DFT results

crystal	symmetry	system	method	remark	result	experiment
Ti4C	R-3m	-	r2SCAN	-	D_calc 4.52 g/cm3; energy relative to competing phases 36 meV/atom; atomisation energy per atom 5.69 eV per atom; N(E_F) 0.70 per eV per atom	-
TaOI2Br	C2/m	light: lamp, lifetime: 1, gap: G0W0, bands: semilocal	G0W0@r2SCAN, with r2SCAN's spin-orbit correction	-	calculated band gap E_g in the photovoltaic cell 2.46 eV	-
KBC2O6	C2, #5	(001)-oriented surface	r2SCAN	-	VBM depth below vacuum 4.92 eV	-
MoMnAl2Ge2	C2	double counting: fixed, bands: pbesol, kelvin: 600	PBEsol+DMFT at 600 K with a fixed double counting	-	DMFT magnetic-ion character of the band-edge states (lesser of the two edge values, 0 if there is no gap or a broad band defines it) 0.00 %	-
NiCuLa2O5	C2/c, #15	(001)-oriented surface	r2SCAN+U	may be polar	surface energy per unit area 1.07 J m-2	-
TlBiTe2	R-3m	-	r2SCAN	-	compression modulus 32 GPa	-
Tl2Pm3Ca3ON	R3m, #160	(0001)-oriented surface	r2SCAN+rVV10	-	surface energy per unit area 1.22 J m-2	-
BeS (beryllium sulfide)	P6_3mc, #186	-	HSE06	-	calculated bandgap energy 4.58 eV	BeS (F-43m): band gap = 5.5 eV
CrCaN2	Fdd2, #43	-	r2SCAN	-	largest atomic magnetic moment 1.68 μB; μ_0M 0.45 T; magnitude of the spin polarisation P at the Fermi energy 100 %; energy change from FM to the most stable non-FM ordering 63.5 meV per magnetic atom	-
CaNb3O6	Immm	(101) surface	r2SCAN	-	VBM depth below vacuum 3.22 eV	-
MnGeSi2N5	P-1, #2	-	PET-OMat, harmonic, on a structure that the potential relaxed and DFT didn't	-	minimum optical mode frequency at Γ from a machine-learning force field (MLFF, imaginary modes negative) 102 1/cm; ML-potential frequency of the top Gamma-point phonon excluding the LO shift 970 1/cm; minimum phonon frequency over cell-doubling q-points with a machine-learned interatomic potential (negative values denote imaginary frequencies) 58 1/cm; largest imaginary phonon frequency from a machine-learning potential (given as negative, 0 if none) 0 1/cm; highest phonon wavenumber calculated with a machine-learning force field 980 1/cm; first moment of the normalised phonon DOS from a machine-learned potential 506 1/cm	-
Ag3LuBr6	R-3, #148	-	r2SCAN+rVV10	-	average volume per atom 27.4 Å³ per atom	-
CuCaO2	Cmmm, #65	-	r2SCAN+U	-	largest atomic magnetic moment 0.58 μB; μ_0M 0.00 T; energy change from FM to the most stable non-FM ordering -122 meV per magnetic atom	CuCaO2 (P4/mmm): ordered moment = 0.51 μB (for Cu)
In2BaGe2As2	P-3m1, #164	-	r2SCAN+rVV10	-	shear elastic modulus 36 GPa; Young's modulus (Y) 88 GPa	-
TiMg3Se5	P2_1/m, #11	-	r2SCAN+rVV10	-	D_calc 4.45 g/cm3; energy relative to competing phases 45 meV/atom; atomisation energy per atom 4.02 eV per atom; N(E_F) 0.07 per eV per atom	-
Nb3Li2O3	R-3m, #166	-	r2SCAN	-	enthalpy of formation -1.82 eV per atom	-
In4Ba6NOF25	Pm, #6	-	r2SCAN	-	calculated bandgap energy 1.74 eV	-
NiTaAs	Pnma, #62	(111)-oriented surface, treated as non-magnetic	r2SCAN	-	work function 4.44 eV	-
PdNb2Sc	P4/mmm, #123	-	r2SCAN	-	D_calc 7.74 g/cm3; energy relative to competing phases 235 meV/atom; atomisation energy per atom 5.47 eV per atom; N(E_F) 0.78 per eV per atom	-
AlPO4 (aluminum phosphate)	P4/m, #83	-	r2SCAN	-	average volume per atom 9.7 Å³ per atom	AlPO4 (P3221): volume = 12.88 Å³/atom (298 K, diffraction)
Mo6SrSe6	P-6, #174	start: HSE06	GW (G0W0@HSE06)	-	calculated bandgap energy 0.40 eV	-
HfZnN2	Pna2_1, #33	-	r2SCAN	-	enthalpy of formation -1.12 eV per atom	-
Mo5O12	Pbcn, #60	-	HSE06	-	calculated bandgap energy 2.08 eV	-
FeAl3 (iron trialuminide)	P4/mmm, #123	-	r2SCAN	-	compression modulus 120 GPa	-
ordered Na0.5Li1.5SrS2	P4/nmm, #129	-	r2SCAN+rVV10	-	compression modulus 46 GPa	-
Y2Sc2ZrP3	Pnma	-	r2SCAN+rVV10	-	magnetic moment 0.00 μ_B/atom	-
TiHf2O5	Amm2, #38	-	r2SCAN+U	the magnetic order is undecided	magnetic moment 0.11 μ_B/atom	-
BiAl3O6	P-3	-	r2SCAN+rVV10	-	average volume per atom 11.3 Å³ per atom	-
Ag3Sc2Sb3	P4mm, #99	-	r2SCAN+rVV10	-	average volume per atom 22.2 Å³ per atom	-
Cr3TeSe2	Cmcm	(130) surface	r2SCAN+rVV10	-	surface energy per unit area 0.69 J m-2	-
CuTaLaSi	C2/m, #12	-	r2SCAN	-	enthalpy of formation -0.27 eV per atom	-
FeMn3B2	Fmm2, #42	-	r2SCAN	-	D_calc 6.97 g/cm3; energy relative to competing phases 101 meV/atom; atomisation energy per atom 4.67 eV per atom; N(E_F) 0.49 per eV per atom	-